We ran r2SCAN on Gd2Sn2O7 (space group Fd-3m) and found that its incompressibility is 185 GPa. Experiment gives it a bulk modulus of 193 GPa (polycrystal, ultrasonic resonance).
We ran r2SCAN on InNbS2 (space group P-6m2) and found that its incompressibility is 57 GPa.